First-principles data

1. ThS (Fm-3m): LAK lattice constant a 5.791 Å; vs measured: a = 5.68 Å (rock-salt)
2. α-P4S3: DFT-PBE lattice constant a 11.401 Å, b-axis length 10.365 Å, unit-cell parameter c 16.375 Å; vs measured: a = 10.456, b = 9.548, c = 13.625 Å (diffraction, on the paper's own axes)
3. tetragonal LiYF4: r2SCAN+D4 lattice constant a 5.146 Å, unit-cell parameter c 10.715 Å; vs measured: a = 5.18, c = 10.74 Å (tetragonal, single crystal)
4. dimorphite (As4S3) (Pnma, no. 62): DFT-PBEsol lattice constant a 8.929 Å, b-axis length 7.939 Å, unit-cell parameter c 10.132 Å; vs measured: a = 11.21, b = 9.9, c = 6.58 Å (diffraction, on the paper's own axes)